When monoclinic Hg<sub>3</sub>S<sub>2</sub>Se in C2/c (at the lattice parameters of Pb<sub>3</sub>S<sub>2</sub>Se) is calculated with HSE06, the computed smallest valence-to-conduction band gap at the same k-point is 0.902 eV. When tetragonal Sr<sub>3</sub>Sc<sub>2</sub>O<sub>5</sub>Se in P4/mmm (at the lattice parameters of Sr<sub>3</sub>Sc<sub>2</sub>O<sub>5</sub>Te) is calculated with r²SCAN, the computed smallest valence-to-conduction band gap at the same k-point is 3.471 eV. We ran GGA-PBEsol on orthorhombic B<sub>3</sub>P<sub>2</sub>Sb in Imm2 (P = 2 GPa) and found that its computed smallest valence-to-conduction band gap at the same k-point is 0.676 eV. When tetragonal Li<sub>2</sub>SrGeS<sub>4</sub> in I-42m is calculated with DD-r2SCANH, the computed smallest valence-to-conduction band gap at the same k-point is 3.934 eV. In experiments on it, the band gap is 3.75 eV (tetragonal). When wolframite-type ScNbO4 in P2/c is calculated with GW (G0W0 from PBEsol), the computed smallest valence-to-conduction band gap at the same k-point is 5.311 eV. As measured, it has an optical gap of 4.8 eV (from a fit with excitons, not a Tauc plot, at room temperature, by diffuse reflectance, on a powder). We ran rVV10 on monoclinic SbSeCl in C2/m and found that its computed smallest valence-to-conduction band gap at the same k-point is 1.389 eV. We ran GW (G0W0 from r2SCAN) on trigonal ScGeTe<sub>3</sub> in P-31m and found that its computed smallest valence-to-conduction band gap at the same k-point is 1.828 eV. When trigonal B<sub>3</sub>PAsSb in P3m1 (P = 4 GPa) is calculated with vdW-DF-cx, the computed smallest valence-to-conduction band gap at the same k-point is 1.610 eV. When cubic gallium niobate (GaNbO<sub>4</sub>) in F-43m (at the lattice parameters of AlNbO<sub>4</sub>) is calculated with GGA-PBEsol, the computed smallest valence-to-conduction band gap at the same k-point is 5.246 eV. When monoclinic Rb<sub>2</sub>Li<sub>2</sub>ThO<sub>4</sub> in C2/m (under biaxial strain of +2.25% in the (010) plane) is calculated with HSE06, the computed smallest valence-to-conduction band gap at the same k-point is 4.876 eV. We ran r²SCAN on tetragonal Ga<sub>4</sub>SnSb<sub>2</sub>Te in I-42m and found that its computed smallest valence-to-conduction band gap at the same k-point is 0.355 eV. We ran r²SCAN on rhombohedral AgLaTe<sub>2</sub> in R-3m and found that its computed smallest valence-to-conduction band gap at the same k-point is 1.992 eV. When RbScS2 in P-3m1 is calculated with HSE06, the computed smallest valence-to-conduction band gap at the same k-point is 3.215 eV. When trigonal Hf<sub>2</sub>N<sub>2</sub>S in P-3m1 (P = 4 GPa) is calculated with HSEsol, the computed smallest valence-to-conduction band gap at the same k-point is 2.909 eV. We ran GGA-PBEsol on hexagonal BaCaOTe in P6<sub>3</sub>mc and found that its computed smallest valence-to-conduction band gap at the same k-point is 2.190 eV. When rutile-type zirconium oxide in P4<sub>2</sub>/mnm ((001) biaxial strain, ε<sub>∥</sub> = +3%, ε<sub>⊥</sub> = 0) is calculated with HSE06, the computed smallest valence-to-conduction band gap at the same k-point is 5.023 eV. Experiment gives unstrained ZrO2 (monoclinic, P21/c) a smallest direct gap of 5.3 eV (electron energy loss spectroscopy). When GaAlB2N4 in Pm is calculated with evGW@r2SCAN, the computed smallest valence-to-conduction band gap at the same k-point is 6.221 eV. We ran HSE06 on tetragonal silicon disulfide in I-42d (uniaxial strain ∥ [100]: +1%, transverse dimensions constant) and found that its computed smallest valence-to-conduction band gap at the same k-point is 4.397 eV. We ran DD-PBE0 on monoclinic sodium antimonite (NaSbO<sub>2</sub>) in C2/c and found that its computed smallest valence-to-conduction band gap at the same k-point is 2.841 eV. We ran HSE06 on rhombohedral Ga<sub>2</sub>AlB<sub>2</sub>As<sub>5</sub> in R3m and found that its computed smallest valence-to-conduction band gap at the same k-point is 0.893 eV and its directionally averaged hole effective mass (harmonic mean) is 0.208 m₀. When AlGa2P2Sb in Cm is calculated with LDA, the computed smallest valence-to-conduction band gap at the same k-point is 0.843 eV. We ran HSE06@PBE on cassiterite (stannic oxide) (P = 5 GPa) and found that its computed smallest valence-to-conduction band gap at the same k-point is 3.013 eV. Measurements on SnO2 (rutile, P42/mnm) at ambient pressure find a band gap of 3.6 eV (direct, low temperature). When cubic YAlF<sub>6</sub> in Fm-3m (under biaxial strain of -3% in the (001) plane) is calculated with r²SCAN, the computed smallest valence-to-conduction band gap at the same k-point is 8.273 eV. When triclinic CsGaGeSeS<sub>3</sub> in P1 is calculated with r2SCAN+D3(BJ)-ATM, the computed smallest valence-to-conduction band gap at the same k-point is 2.003 eV. We ran r²SCAN on rhombohedral NaAsTe<sub>2</sub> in R3m and found that its computed smallest valence-to-conduction band gap at the same k-point is 1.389 eV. When trigonal NaScSe<sub>2</sub> in P-3m1 is calculated with HSE06, the computed smallest valence-to-conduction band gap at the same k-point is 2.999 eV. When hexagonal MgZnO<sub>2</sub> in P-6m2 is calculated with GW (G0W0 from PBE), the computed smallest valence-to-conduction band gap at the same k-point is 3.777 eV. In experiments on MgZnO2 (alloy, P63mc), the band gap is 4.5 eV (film). We ran DD-RSH-CAM on tetragonal Al<sub>4</sub>SnSiSe<sub>2</sub> in I-4 and found that its computed smallest valence-to-conduction band gap at the same k-point is 1.717 eV. We ran DD-PBE0 on tetragonal double perovskite WCdSr2O6 (at 6 GPa) and found that its computed smallest valence-to-conduction band gap at the same k-point is 5.193 eV. We ran r2SCAN+rVV10 on galena (lead sulphide) (applied [110]–[001] shear of +3%) and found that its computed smallest valence-to-conduction band gap at the same k-point is 0.553 eV. In experiments on unstrained PbS (rocksalt, Fm-3m), the smallest direct gap is 0.41 eV (300 K, direct). We ran PBE0 on tetragonal Al<sub>4</sub>PAs<sub>3</sub> in P-4m2 ((001) biaxial strain, ε<sub>∥</sub> = +3%, ε<sub>⊥</sub> = 0) and found that its computed smallest valence-to-conduction band gap at the same k-point is 2.817 eV. When SiC in P-6m2 is calculated with GW (G0W0 from r2SCAN), the computed smallest valence-to-conduction band gap at the same k-point is 2.808 eV. When SiC (3C, F-43m) is measured, the smallest direct gap is 6.0 eV (298 K).